Computed values

According to PET-MAD-S 1.6 (machine-learned potential), the (11-20) face of TaTiCN in R3m (slab thickness = 4.6 Å) has a γ_surf of 3.51 J m⁻².
At the HSE06 level, SnPbTe2 in P4/mmm shows a calculated band gap of 0.34 eV.
At the WC level, the (111) surface of L12 LaPb3 in Pm-3m (5.7 Å film) (remark: doubtful) shows a DOS near EF (about ±0.2 eV) of 0.783 states/eV per atom.
According to PBE, rock-salt strontium monotelluride in Fm-3m has a static dielectric constant of 11.8.
At the SevenNet-l3i5 (machine-learned potential) level, a neutral hydrogen interstitial (H_i) in manganous sulfide in R-3m (manganese-rich, 28 atoms/cell) shows a ΔEf of 1.23 eV.
According to PBE, the (11-20) face of hexagonal tungsten mononitride in P-6m2 (slab thickness = 5.7 Å) (remark: doubtful) has a DOS near EF (about ±0.2 eV) of 0.340 states/eV per atom.
At the r2SCAN level, the (10-11) face of Mg2CaSb2 in P-3m1 (slab thickness = 7.1 Å) shows an EA of 3.69 eV.
At the PBEsol level, Ti2BaSrO6 in P4/mmm shows a volume per atom of 12.1 Å³/atom.
At the r2SCAN level, aluminium nitride in F-43m shows a volume per atom of 10.4 Å³/atom. In experiments on AlN (P63mc), the volume is 10.43 Å³/atom (diffraction).
At the r2SCAN level, a nitrogen atom occupying an oxygen lattice site (N_O) in zinc monoxide (1 of 18 replaced) shows a substitution energy E_sub of 4.79 eV.
At the PBEsol level, the (11-20) surface of InGaPAs in P3m1 (8.1 Å film) shows an EA of 3.82 eV.
At the PBE level, BiCs3SbBr9 in P3m1 shows an average electron effective mass of 0.44 m_e.
According to PBE, a neutral niobium antisite on the molybdenum site (Nb_Mo) in MoW2Nb in C2/m (supercell of 32 atoms) has a DOS near EF (about ±0.4 eV) of 0.485 states/eV per atom.
According to PBE, a neutral As vacancy in CuAu-I ordered InGaAs2 in P-4m2 (32-atom cell) has a mean outward NN displacement Δr around the defect of -0.122 Å and a maximum change in position of a host atom of 0.566 Å.
At the PBEsol level, the (010) face of Cd4CaSrSb4 in C2/m (slab thickness = 7.0 Å) shows a γ_surf of 0.57 J m⁻².
At the r2SCAN level, the (010) surface of LaCu2InO4 in C2/m (9.1 Å film) shows an EA of 2.39 eV.
At the PW91 level, the (100) surface of SnP in I4mm (7.7 Å film) shows a vacuum work function of 4.55 eV.
According to PBEsol, Ru2LaAs2 in I4/mmm has a DOS near EF (about ±0.2 eV) of 0.502 states/eV per atom.
According to LDA, the (010) face of In4O3Te3 in Cm (slab thickness = 4.2 Å) has a calculated minimum direct energy gap of 1.490 eV.
At the PBE level, the (110) face of NiCoMo2 in Pmmm (slab thickness = 4.3 Å) shows a mean nearest-neighbor separation of 2.480 Å, an extent of the slab's atomic coordinates along the surface normal of 2.684 Å and a minimum nearest-neighbour distance of 2.460 Å.
According to PBE, the (010) face of WVSi4 in Cmmm (slab thickness = 15.6 Å) (remark: doubtful: it includes the strain energy of another functional's geometry) has a γ_surf of 2.35 J m⁻².
According to r2SCAN, the (010) surface of FeNiB2 in Pmc21 (11.8 Å film) (remark: doubtful) has a vacuum work function of 5.16 eV.
At the r2SCAN level, the (11-20) surface of GaAlP2 in P3m1 (3.9 Å film) shows an EA of 3.72 eV.
According to SevenNet-0+D3(BJ) (machine-learned potential), the (0001) face of corundum-type diindium trioxide in R-3c (slab thickness = 9.7 Å) has a γ_surf of 1.27 J m⁻².
At the LDA level, the (100) face of Ga2AsCl in Pmn21 (slab thickness = 8.0 Å) shows an EA of 4.16 eV.
At the PET-MAD-S 1.6 (machine-learned potential) level, a gallium atom occupying a germanium lattice site (Ga_Ge) in A15 V3Ge (1 of 8 replaced) shows a substitution energy E_sub of 0.62 eV.
According to PBE, hafnium(IV) oxide in P42/nmc has an average high-frequency dielectric constant of 5.024, a direction-averaged n(0) of 2.241 and an optical anisotropy Δn (ne − no) of -0.119. As measured, HfO2 (phase not stated) has an electronic permittivity of 4 (from refractive index squared) and a refractive index of 1.95 (infrared).
At the MACE-MPA-0 (machine-learned potential) level, the (100) face of CdK2SiSe4 in I-4 (slab thickness = 11.3 Å) shows a γ_surf of 0.20 J m⁻².
According to PBEsol, the (010) face of M'-yttrium orthotantalate in P2/c (slab thickness = 5.4 Å) has an EA of 3.01 eV.
According to PBE+D3(BJ), Bi2SbAsSe3Te3 in Pm has a mean interatomic distance between antimony and its 6 nearest neighbouring atoms of 2.978 Å and a mean interatomic distance between arsenic and its 6 nearest neighbouring atoms of 2.883 Å.
According to PBEsol, SnSiO4 in Pmmm has a volume per atom of 10.1 Å³/atom.
According to PBE, a tin atom occupying a silicon lattice site (Sn_Si) in TiHfGe2Si2 in F222 (12.5% Sn doping) has a DOS near EF (about ±0.4 eV) of 0.365 states/eV per atom.